crystal & symmetry & measured & theory & mean free-carrier plasma frequency ω$_{pl}$ [eV] \\
\hline
Y3HfN4 & Cmmm & - & r2SCAN, from the Fermi surface & 4.90 \\
HfNiAu & Pnma, #62 & - & r2SCAN, from the Fermi surface & 3.58 \\
V$_2$NiGa & Immm, #71 & - & r2SCAN, from the Fermi surface & 3.75 \\
Na$_2$Ba$_3$ & I4/mmm, #139 & - & r2SCAN+rVV10, from the Fermi surface & 1.90 \\
Sc3NiC4 & Immm & - & r2SCAN, from the Fermi surface & 2.63 \\
Zr3NbC4 & Pm-3m & - & r2SCAN, from the Fermi surface & 4.85 \\
HfZrC$_2$ & P4/mmm, #123 & - & r2SCAN+rVV10, from the Fermi surface & 3.27 \\
SrAl2Si2 & P-3m1 & - & r2SCAN, from the Fermi surface & 1.19 \\
Ti$_4$C$_3$S & P6$_3$/mmc, #194 & - & r2SCAN, from the Fermi surface & 2.07 \\
Mo$_3$Cr & Fm$\bar{3}$m, #225 & - & r2SCAN, from the Fermi surface & 5.43 \\
Sb$_3$Te$_2$S$_2$ & C2/m, #12 & - & r2SCAN+rVV10, from the Fermi surface & 3.84 \\
Pd$_5$ZnAs & P4/mmm, #123 & - & r2SCAN, from the Fermi surface & 4.90 \\
MgCr$_2$B$_6$ & Immm, #71 & - & r2SCAN, from the Fermi surface & 3.02 \\
palladium silicide & I4/mmm, #139 & Pd2Si (P-62m): plasma energy 2.8 eV (Drude fit to optical constants) & r2SCAN, from the Fermi surface & 7.10 \\
Sc$_2$Ga$_3$ & Fdd2, #43 & - & r2SCAN, from the Fermi surface & 3.13 \\
ZrTaC$_2$ & R$\bar{3}$m, #166 & - & r2SCAN, from the Fermi surface & 6.24 \\
Sr$_7$Au$_5$ & C2/m, #12 & - & r2SCAN, from the Fermi surface & 2.40 \\
TiNi$_6$Cu & P4/mmm, #123 & - & r2SCAN, from the Fermi surface & 3.90 \\
Hf4Ni3Rh & Pmm2 & - & r2SCAN, from the Fermi surface & 3.47 \\
Mo$_3$Pd & Pm$\bar{3}$n, #223 & - & r2SCAN, from the Fermi surface & 4.94 \\
Ni6GaAs & P4/mmm & - & r2SCAN, from the Fermi surface & 2.14 \\
Sc$_2$CSb & P6$_3$/mmc, #194 & - & r2SCAN, from the Fermi surface & 4.52 \\
Cr$_2$SiB$_2$ & Cmmm, #65 & - & r2SCAN, from the Fermi surface & 3.06 \\
heazlewoodite-type trinickel diselenide & - & - & r2SCAN, from the Fermi surface & 3.28 \\